Calculated properties

orthorhombic zirconium diarsenide (space group Pnma), biaxially strained by +3% in the (100) plane
functional: PBE
cell volume per atom: 20.1 Å³/atom
observed: unstrained ZrAs2 (Pnma): volume 18.87 Å³/atom (diffraction)

platinum
functional: PBE
cell volume per atom: 15.5 Å³/atom
observed: volume 15.08 Å³/atom (diffraction)

ilmenite-type zinc metastannate (space group R-3), biaxially strained by +1.5% in the (0001) plane
functional: HSE06@PBE
calculated minimum vertical band gap: 3.203 eV
observed: unstrained ZnSnO3 (R-3): optical gap 3.7 eV (at an unstated temperature, by optical absorption)

tetragonal NbPb2YO6 (space group P4/mmm)
functional: mBJ
remark: doubtful
harmonic mean of the directional hole effective masses: 0.788 m_e

tantalum disulfide, sheet
functional: CHGNet 0.3.0 (machine-learned potential)
lowest optical phonon frequency at Γ (imaginary shown as negative): 150.6 cm⁻¹

AgAlSi2N4 (space group I-4)
functional: PET-OMAD-S+D3(BJ) (machine-learned potential)
elastic stiffness constant C44: 112.4 GPa
Voigt-Reuss-Hill Poisson ratio ν_VRH: 0.313
polycrystalline P-wave velocity: 8.356 km s⁻¹
S-wave velocity of the polycrystalline material: 4.357 km s⁻¹
Debye temperature from elastic constants: 666.2 K

rock-salt zirconium nitride (space group Fm-3m)
functional: r²SCAN
cell volume per atom: 12.1 Å³/atom
observed: volume 11.99 Å³/atom (diffraction)

IrCu2 (space group I4/mmm), -1.5% biaxial strain in the (110) plane
functional: PBEsol
average DOS within approximately ±0.2 eV of the Fermi level: 0.901 states/eV per atom
mean carrier speed at the Fermi energy: 3.738 10⁵ m/s
E_strained − E_unstrained: 5.551 meV/atom